Al₃Sb₂As [P3m1], (112̄0)-oriented surface, film 4.3 angstroms in thickness by SCAN => E_vac − E_VBM 5.51 eV
tetradymite-type Sb₂SeTe₂ [R3̄m], two-dimensional crystal, 2 ML by PBE+D3 => E_vac − E_VBM 4.72 eV
silicon(IV) oxide [Cc], (010)-oriented surface, film 8.8 angstroms in thickness by HSE06@PBE => E_vac − E_VBM 7.98 eV [lab value: SiO2 (amorphous): ionisation energy 9.4 eV]
SnSi₃ [Fmm2], (010)-oriented surface, d_slab = 9.6 Å, hydrogen termination by HSE06@PBE => E_vac − E_VBM 4.79 eV
SnGeSb₂Te₅ [Cm], (010)-oriented surface, film 12.2 angstroms in thickness by DFT (PBEsol) => E_vac − E_VBM 4.50 eV
InGa2Al2Sb5 [R3m], (11-20) surface, 4.5 Å film by DFT (LDA) => E_vac − E_VBM 5.15 eV
InGaS₂ [R3m], two-dimensional crystal, layer number N = 1 by r2SCAN+D4 (remark: doubtful) => E_vac − E_VBM 6.83 eV
SnSiGe2 [C2/m], (001) surface, 21.3 Å film, hydrogen-capped by DFT (LDA) => E_vac − E_VBM 4.51 eV
2H-tungsten(IV) telluride, two-dimensional crystal, layer number N = 1 by HSEsol => E_vac − E_VBM 5.10 eV
Pb₂SnTiO₆ [I4/m], (100)-oriented surface, film 5.7 angstroms in thickness by DFT (PBE) => E_vac − E_VBM 4.49 eV
stannic sulfide [Fd3̄m], (001)-oriented surface, film 5.3 angstroms in thickness by DFT (PBE) => E_vac − E_VBM 5.94 eV [lab value: SnS2 (2H polytype, hexagonal layered, P-3m1): ionisation energy 6.44 eV (single crystal, (001) face, 300 K, XPS valence band and secondary electron cut-off)]
Ga₃AlP₂As₂ [Cm], (010)-oriented surface, film 4.0 angstroms in thickness by MS2 => E_vac − E_VBM 5.75 eV